LDA gives PbTe (space group P63/mmc, No. 194) (remark: without LO-TO splitting) a highest Γ-point phonon frequency of 111 cm⁻¹. Measurements on PbTe (rock salt, Fm-3m) find a highest zone-centre phonon of 18 cm⁻¹ (5 K, optical spectroscopy).
SevenNet-0 (machine-learned potential) predicts that Zr4Al (space group I4/m, No. 87) has an incompressibility of 98 GPa.